Calculated properties

PET-OMat-S+D3(BJ) (machine-learned potential) run on GeSi₅N₈ (space group Pm, No. 6), sheared by +4.5% between the [010] and [001] axes finished: energy relative to the unstrained cell = 6.094 meV/atom, shear stress = 4.099 GPa
hybrid DFT (HSE06) run on WS₃ (space group P4/ncc, No. 130) finished: theoretical smallest direct gap = 1.420 eV
MACE-MPA-0 (machine-learned potential) run on Ba2SrZr3O9 (space group Pmm2) (remark: without LO-TO splitting) finished: highest zone-center phonon frequency = 765 cm⁻¹
PET-OMat-S+D3(BJ) (machine-learned potential) run on 2H-SnS2 (space group P-3m1) finished: lowest optical phonon at the zone centre (negative if imaginary) = 199.8 cm⁻¹
PBE+U run on MoCo₆Ca₄O₁₆ (space group Fmm2, No. 42) finished: lattice constant a = 13.49 Å, lattice constant b = 13.55 Å, lattice constant c = 9.648 Å
DFT-PBEsol run on MoWO₄ (space group I4̄m2, No. 119), under 5 GPa pressure finished: lattice constant a = 3.931 Å, lattice constant c = 8.056 Å, density = 9.172 g/cm³, mean distance to the nearest neighbour = 1.967 Å, mean distance from the Mo site to its 6 nearest neighbours = 2.008 Å
PBE0@PBE run on In₂O₂ClBr (space group Pmm2, No. 25), sheared by +2.25% between the [100] and [001] axes finished: theoretical smallest direct gap = 4.001 eV
HSE06@PBE run on HfZr₃O₈ (space group P4/mmm, No. 123), under 6 GPa pressure finished: theoretical band gap = 5.4 eV
DFT-PBEsol run on Be₂CaN₂ (space group P3̄m1, No. 164) finished: hole mass (harmonic mean over directions) = 0.550 m_e, shear modulus (Hill average) = 146.1 GPa, Young's modulus (Hill average) = 338.4 GPa, elastic constant C11 = 325.1 GPa, elastic constant C12 = 55.13 GPa
DFT-PBE run on Pb₄C₃Ge (space group Cm, No. 8) finished: formation energy = 0.8 eV per atom
SevenNet-l3i5 (machine-learned potential) run on Cd₅SSe₂Te₂ (space group R3m, No. 160) finished: volume = 32 Å³ per atom
rev-vdW-DF2 run on Sc₂Ge₂S₅ (space group P3̄m1, No. 164) finished: mean electron effective mass = 0.38 electron masses
DFT (r2SCAN) run on alpha-Sn finished: Poisson's ratio (Hill average) = 0.256, Vickers hardness (empirical estimate) = 3.833 GPa, longitudinal speed of sound in a polycrystal = 3.727 km/s, transverse speed of sound in a polycrystal = 2.134 km/s, elastic Debye temperature = 215.1 K [experiment: Debye temperature 210 K (gray); Sn (I41/amd): Poisson's ratio 0.33 (293 K, annealed), Knoop hardness 7.2 kgf/mm² (polycrystal, 25 g load), transverse speed of sound 1.67 km/s (293 K, isotropic solid); Sn (phase not stated): longitudinal speed of sound 3.32 km/s (bulk (plate) velocity)]
PET-OMAD-S (machine-learned potential) run on Cs2TiBrI5 (space group I4mm) finished: lowest optical phonon at the zone centre (negative if imaginary) = 17.87 cm⁻¹
DFT-PBEsol run on Zn₄CdS₅ (space group R3m, No. 160) finished: hole mass (harmonic mean over directions) = 0.507 m_e
PW91 run on LuGaO₃ (space group R3, No. 146), keeping the GaScO₃ lattice finished: theoretical smallest direct gap = 4.076 eV
SCAN run on HT-clinoenstatite MgSiO₃, -1% [001] uniaxial strain finished: theoretical band gap = 5.1 eV [experiment: unstrained MgSiO3 (enstatite, Pbca): band gap 8.8 eV (300 K, normal-incidence specular reflectance)]
DFT-PBEsol run on Ge₂BiSb₃Te₄Se₄ (space group Cm, No. 8) finished: volume = 29 Å³ per atom
GFN1-xTB (tight binding) run on hexagonal close-packed Pd (remark: without LO-TO splitting) finished: highest zone-center phonon frequency = 181 cm⁻¹
DFT-PBE run on In₃Sc₂YN₆ (space group C2, No. 5) (remark: doubtful: it includes the strain energy of another functional's geometry) finished: formation energy = -0.7 eV per atom
DFT (r2SCAN) run on Ir finished: density of states within about 0.2 eV of the Fermi level = 0.882 states/eV per atom, mean Fermi velocity = 8.176 10⁵ m/s, shear modulus (Hill average) = 237.3 GPa, Young's modulus (Hill average) = 589.0 GPa, elastic constant C11 = 631.9 GPa, elastic constant C12 = 253.2 GPa [experiment: shear modulus 209 GPa (fcc), Young's modulus 528 GPa (fcc, 293 K), C11 590 GPa (fcc), C12 242 GPa (single crystal, 300 K)]
DFT-PBEsol run on GaSbN₂ (space group P3m1, No. 156), keeping the GaAlN₂ lattice finished: density of states within about 0.2 eV of the Fermi level = 0.308 states/eV per atom, mean Fermi velocity = 4.340 10⁵ m/s
DFT-PBEsol run on Ga3PAs2 (space group Pmn21) finished: volume = 22 Å³ per atom
DFT-PBE run on LiK₅S₃ (space group P6̄2m, No. 189) finished: formation energy = -1.0 eV per atom
DFT-PBE run on ScHf3Al12 (space group P4mm), -1% uniaxial strain along [001] finished: theoretical band gap = 0.0 eV
DFT-PBEsol run on rutile-type ZrO₂ (space group P4₂/mnm, No. 136), biaxial ε∥ = -1%, (001) plane finished: volume = 13 Å³ per atom [experiment: unstrained ZrO2 (P21/c): volume 11.73 Å³/atom (298 K, diffraction)]
PET-OMat-S (machine-learned potential) run on ScGe₃B₃ (space group R3m, No. 160) finished: lowest optical phonon at the zone centre (negative if imaginary) = 80.61 cm⁻¹
GFN1-xTB (tight binding) run on Ga₅InN₆ (space group Cm, No. 8), biaxial ε∥ = +4.5%, (001) plane finished: volume = 14 Å³ per atom
GLLB-SC run on Cd2HgZnS4 (space group P3m1), P3m1 order with 30% unlike pairs finished: hole mass (harmonic mean over directions) = 0.390 m_e
DFT-PBE run on PbIn₂ (space group Fm3̄m, No. 225), keeping the Mg₂Pb lattice (remark: doubtful) finished: density of states within about 0.2 eV of the Fermi level = 0.223 states/eV per atom
PET-OMAD-S (machine-learned potential) run on Sn3CGe2 (space group I-4m2) finished: bulk modulus = 68 GPa
DFT (LDA) run on NbZrSiGe (space group Pmm2, No. 25), under 6 GPa pressure finished: volume = 16 Å³ per atom